Simulation summary

With CHGNet 0.3.0+D3(BJ) (machine-learned potential), we obtain for phosphorus (P) (P42/mnm, tetragonal) a volume of 18 Å³ per atom. Experimentally, P (Cmce) has a volume of 19.03 Å³/atom (293 K, diffraction).
Calculations on gold(III) chloride (AuCl3) (P21/c, monoclinic) (external pressure of 4 GPa) with MACE-MPA-0+D3(BJ) (machine-learned potential) yield a volume of 22 Å³ per atom. As measured, AuCl3 (P21/c) at ambient pressure has a volume of 26.81 Å³/atom (diffraction).
Calculations on Ni3PtFe3Mn (Imm2, orthorhombic) with DFT (PBEsol) yield a volume of 12 Å³ per atom.
With DFT (PBEsol), we obtain for SrWO4 (P2/c) a volume of 14 Å³ per atom.
With PET-MAD-S 1.6 (machine-learned potential), we obtain for In2Ru (P4/mmm, tetragonal) a volume of 21 Å³ per atom.
With DFT-LDA, we obtain for Ge2Bi2S5 (P-3m1, trigonal) (biaxial ε_∥ = -1.2%, (0001) plane) a volume of 22 Å³ per atom.
Calculations on PtCoIr2Si2 (P3m1, trigonal) with PET-OMat-S (machine-learned potential) yield a volume of 14 Å³ per atom.
With r2SCAN meta-GGA, we obtain for CuPdTi2Hf2 (Cmmm, orthorhombic) (biaxial ε_∥ = -3.6%, (001) plane) a volume of 17 Å³ per atom.
With PET-OMat-S (machine-learned potential), we obtain for NaC (Immm) a volume of 18 Å³ per atom. When it is measured, the volume is 18.05 Å³/atom (diffraction).
With DFT (PBEsol), we obtain for Pt2Nb2S6TeSe (Cm, monoclinic) a volume of 20 Å³ per atom.
Calculations on CdLiAgSiS4 (I-4, tetragonal) with HSE06 hybrid DFT yield a volume of 21 Å³ per atom.
Calculations on NbFeLaBaO6 (I-4, tetragonal) with DFT (PBEsol) yield a volume of 13 Å³ per atom.
With HSE06 hybrid DFT, we obtain for LiAgSiSSe2 (P21) a volume of 23 Å³ per atom.
With vdW-DF2, we obtain for Cu2SnSb (P-6m2) a volume of 23 Å³ per atom.
Calculations on Mg2Ag3Cd3 (P-6m2) (-1.6% uniaxial strain along [1-100]) with PET-OMAD-S (machine-learned potential) yield a volume of 18 Å³ per atom.
With DFT (PBEsol), we obtain for PtSrGe3 (I4mm, tetragonal) a volume of 20 Å³ per atom.